Simulation summary

- scandium tantalate [Pc, no. 7], +1% (010) biaxial strain: GGA-PBEsol calculated band gap 2.9 eV
- InGaAs2 [P3m1], -3% biaxial strain in the (10-10) plane, other dimensions held: PET-OMat-S (machine-learned potential) energy relative to the unstrained cell 19.99 meV/atom, mean in-plane stress, positive in tension -4.352 GPa
- copper: r²SCAN volume 11 Å³/atom; vs lab value: volume = 11.50 Å³/atom (diffraction)
- PtS2 [P-3m1], +1.6% uniaxial strain along [1-100]: r2SCAN+rVV10 (remark: doubtful: it relaxed to a cell whose proportions differ from the given one's by over 8%) lowest optical phonon at the zone centre (negative if imaginary) 300.6 cm⁻¹